Simulation summary

At the DFT (PBE) level, the (110) surface of 3C-SiC (space group F-43m) (15.5 Å film, hydrogen-capped) shows an IP of 5.06 eV.

When MoS2 (2H monolayer, P63/mmc) is measured, the ionisation energy is 6.02 eV (monolayer, UPS). At the DFT-LDA level, a nanosheet of rhombohedral MoS2 (layer count 2) (remark: doubtful) shows an IP of 5.33 eV.

At the rSCAN level, a sheet of Sb2Te3 (space group R-3m) (2 layers) shows an IP of 4.73 eV.

At the RPBE level, the (11-20) face of GaInSb2 (space group P3m1, No. 156) (4.5 Å thick film) shows an IP of 4.93 eV.

Measurements on PbS (Fm-3m) find an ionisation energy of 5 eV (photoemission threshold). At the HSE06 hybrid DFT level, the (110) face of galena (PbS) (12.7 Å thick film) shows an IP of 5.03 eV.

At the LAK level, a film, in (110) orientation, of InP (approximately 8 Å thick) shows an IP of 5.62 eV.

In the lab, CdSe (wurtzite, P63mc) shows an ionisation energy of 6.62 eV (photothreshold). At the DFT (PBEsol) level, the (10-10) surface of wurtzite CdSe (space group P63mc) (14.9 Å film) shows an IP of 5.69 eV.

At the DFT (PBEsol) level, a sheet of NbS2I2 shows an IP of 5.42 eV.